Cs5NaSe3 (P-62m)
functional: r²SCAN
calculated minimum vertical band gap: 1.639 eV

TiZrO4 (Cmmm)
functional: HSE
calculated minimum vertical band gap: 3.831 eV
experiment: TiZrO4 (alloy, Pbcn): band gap = 3.65 eV (diffuse reflectance at room temperature)

aluminum nitride (F$\bar{4}$3m, no. 216)
functional: GGA-PBE
calculated minimum vertical band gap: 3.997 eV
experiment: AlN (F-43m): smallest direct gap = 5.93 eV (film, spectroscopic ellipsometry)

BeIn2P2S (P-6m2), on the lattice of BeLu2P2S
functional: revTPSS
remark: doubtful: the gap is so narrow that the bands may be crossed or inverted
calculated minimum vertical band gap: 0.325 eV